Calculated properties

FeSi-type ruthenium monosilicide, Rh substituting for Ru (Rh_Ru), 1 in 16 by SevenNet-l3i5 (machine-learned potential) => energy of substitution -0.43 eV
VNi2Ge, (010) film, about 8 Å thick (on the ordered crystal's own axes), with Pt for the outermost Ni by HSE06 => electronic density of states near the Fermi level (within about 0.2 eV) 0.397 states/eV per atom
tetragonal strontium hafnate in I4/mcm, Ag substituting for Sr (Ag_Sr), 1 in 6 by AM05 (remark: doubtful: the moment doesn't fit the electron count, so bands are partly filled on this k-mesh) => theoretical maximum gap around the Fermi energy 3.346 eV, theoretical E_gap (HOMO-LUMO) 0.000 eV; vs lab value: undoped SrHfO3 (cubic perovskite, Pm-3m): band gap = 6.1 eV
B3 lithium chloride, Pb substituting for Li (Pb_Li), 1 in 27 by r2SCAN+rVV10 => total magnetic moment per cell 1 μB, maximum spin magnetic moment on a single atom 0.317 μB
Cs2In2As2O in C2/m by MACE-MPA-0 (machine-learned potential) => average volume per atom 30.6 A^3/atom
CaAuAl4Ge2 in R-3m, neutral antisite Ge on the Au sublattice (Ge_Au), 32-atom cell, from the pure elements by r2SCAN+SOC => defect formation enthalpy ΔHf 2.02 eV
Ni7Au2 in P-31m, Fe substituting for Ni (Fe_Ni) (next to 6 Au and 6 Ni), 1 in 21 by HSE06 (remark: doubtful: it includes the strain energy of another functional's geometry) => energy of substitution -0.06 eV
Ir3Rh in Pm-3m by r2SCAN => average volume per atom 14.1 A^3/atom
Sr3BSbO3 in P63/mmc, Ge substituting for Sb (Ge_Sb), 1 in 6 by SevenNet-0+D3(BJ) (machine-learned potential) => energy of substitution 1.17 eV
Ag2CuAl in P4mm by HSE06 (remark: doubtful: it includes the strain energy of another functional's geometry) => E_f -0.07 eV per atom
α-zinc phosphide, Se substituting for Zn (Se_Zn) (site 3 of 3), 1 in 24 by r2SCAN => cell parameter a 8.087 angstrom, c 11.35 angstrom, avg. dopant–NN distance (3 neighbors) 2.390 angstrom, relative variation of the volume per atom 1.493 %
potassium copper fluoride in Pm-3m by PBEsol => electronic density of states near the Fermi level (within about 0.4 eV) 0.334 states/eV per atom
Zr4IrGa(100) slab in I422, 16.5 Å film by r2SCAN => electronic density of states near the Fermi level (within about 0.2 eV) 0.940 states/eV per atom
MgCdSe2(11-20) slab in R-3m, 3.9 Å film by MACE-MPA-0 (machine-learned potential) => surface energy per unit area 0.32 J/m²
Ta2W9Mo(10-10) slab in P-3m1, 11.6 Å film by HSE06 => theoretical band gap 0.00 eV
platinum disulfide in P63mc, ultrathin sheet, 4 layers by LDA => cleavage energy 0.25 J/m²
La2AuAl6Ge4 in R-3m by PET-OMAD-S (machine-learned potential) (remark: without LO-TO splitting) => highest phonon wavenumber at q = 0 (without LO–TO splitting) 293 cm-1
HfIrRhNi in Pmmm, neutral antisite Ni on the Ir sublattice (Ni_Ir), 32-atom cell, from the pure elements by r2SCAN => defect formation enthalpy ΔHf 0.46 eV
Sr7In3O2 in P2/m, neutral missing Sr atom (v_Sr) (site 4 of 4), 24-atom cell by PBEsol => electronic density of states near the Fermi level (within about 0.4 eV) 0.532 states/eV per atom
Y2BiTe in R-3m by r2SCAN+D3(BJ)-ATM+SOC => electronic density of states near the Fermi level (within about 0.2 eV) 0.421 states/eV per atom, average band velocity magnitude at EF 6.407 10⁵ m/s
Ta3CuPd in Fmm2 by LDA => electronic density of states near the Fermi level (within about 0.4 eV) 0.708 states/eV per atom
Y4SnPTe2 in P2/m, neutral missing Te atom (v_Te) (site 1 of 2), 32-atom cell, from the pure elements by BEEF-vdW (remark: doubtful: it includes the strain energy of another functional's geometry) => defect formation enthalpy ΔHf 3.87 eV
Os2AlInO8 in P-1 by r2SCAN => average volume per atom 10.9 A^3/atom
gupeiite (triiron silicide) by OFR2 => electronic density of states near the Fermi level (within about 0.4 eV) 0.816 states/eV per atom, spin polarization near the Fermi level 8.62 %, maximum spin magnetic moment on a single atom 2.498 μB; vs lab value: ordered moment = 1.2 μB (for Fe)
InGaNSb(100) slab in Pmn21, 9.6 Å film by r2SCAN+SOC => EA 4.28 eV
Pd2AuSn4 in C2/m by PBEsol+DMFT => theoretical band gap 0.00 eV
Ti2Ni in Fd-3m, Mg substituting for Ti (Mg_Ti) (14-fold site), 1 in 16 by optPBE-vdW => electronic density of states near the Fermi level (within about 0.4 eV) 1.409 states/eV per atom
CaNi2P4(010) slab in Fddd, 9.2 Å film by WC => electronic density of states near the Fermi level (within about 0.2 eV) 0.452 states/eV per atom
CaV2B6 in Immm by r2SCAN+rVV10 => electronic density of states near the Fermi level (within about 0.4 eV) 0.289 states/eV per atom
Pt2In3(0001) slab in P-3m1, 5.5 Å film by r2SCAN (remark: doubtful) => electron work function 4.34 eV
TiVRhGa(110) slab in F-43m, 8.6 Å film by r2SCAN => surface energy per unit area 2.20 J/m²
CaMnFeGe2(100) slab in I-4m2, 3.9 Å film by HSE12s (remark: doubtful) => electron work function 3.80 eV